Task: estimate the r2SCAN meta-GGA result for hexagonal Sc$_{3}$In (space group P6$_{3}$/mmc, hexagonal).
Answer: volume 23.2 Å³ per atom
Experimentally, it has a volume of 23.13 Å³/atom (diffraction).

Task: estimate the DFT (PBEsol) result for ZrTa$_{3}$C$_{4}$ (space group Pm-3m, cubic).
Answer: volume 11.3 Å³ per atom

Task: estimate the r2SCAN-L result for Zr$_{2}$S (space group P6$_{3}$/mmc, hexagonal).
Answer: volume 20.4 Å³ per atom

Task: estimate the SevenNet-0 (machine-learned potential) result for CuIn (space group P6$_{3}$/mmc, hexagonal).
Answer: volume 19.3 Å³ per atom

Task: estimate the r2SCAN meta-GGA result for GaPOS$_{3}$ (space group P1, triclinic) (-1.2% [001] uniaxial strain).
Answer: volume 20.9 Å³ per atom

Task: estimate the SevenNet-l3i5 (machine-learned potential) result for open-framework Si (Si24) (+0.8% [010] uniaxial strain).
Answer: volume 22.1 Å³ per atom
As measured, unstrained Si (Fd-3m) has a volume of 20.02 Å³/atom (diffraction).

Task: estimate the HSE06 hybrid DFT result for Cu$_{2}$GeS$_{2}$Te (space group Imm2, orthorhombic) (+1% [010] uniaxial strain).
Answer: volume 21.4 Å³ per atom

Q: What does r2SCAN meta-GGA give for ordered Cd$_{0.2}$Hg$_{0.6}$Zn$_{0.2}$Se (space group Imm2, orthorhombic)?
A: The volume is 27.9 Å³ per atom.

Task: estimate the MACE-MPA-0 (machine-learned potential) result for EuGe2-type BaSi$_{2}$ (-1.5% (11-20) biaxial strain).
Answer: volume 25.3 Å³ per atom
Experiment gives unstrained BaSi2 (P-3m1) a volume of 25.20 Å³/atom (diffraction).

Task: estimate the r2SCAN meta-GGA result for Ti3TaIn2 (space group P4/mmm) (at 5 GPa).
Answer: volume 17.8 Å³ per atom

Task: estimate the rev-vdW-DF2 result for LaScSbTe (space group R3m, rhombohedral).
Answer: volume 29.9 Å³ per atom

Q: What does rVV10 give for PdPtNi$_{2}$GeSi (space group P4mm, tetragonal)?
A: The volume is 13.8 Å³ per atom.

Task: estimate the DFT (PBEsol) result for Hf$_{3}$TiIn (space group Imm2, orthorhombic) (+2% [100] uniaxial strain).
Answer: volume 20.6 Å³ per atom

Q: What does r2SCAN meta-GGA give for ordered Sn$_{2}$ZnS$_{1.5}$Se$_{1.5}$ (space group P3m1, trigonal)?
A: The volume is 31.0 Å³ per atom.

Task: estimate the r2SCAN+rVV10+SOC result for Mg$_{3}$Sc$_{4}$Ta (space group P4/mmm, tetragonal).
Answer: volume 22.4 Å³ per atom

Task: estimate the PET-OMat-S (machine-learned potential) result for CoB (space group P6$_{3}$/mmc, hexagonal).
Answer: volume 8.2 Å³ per atom
Experimentally, CoB (Pnma) has a volume of 7.86 Å³/atom (diffraction).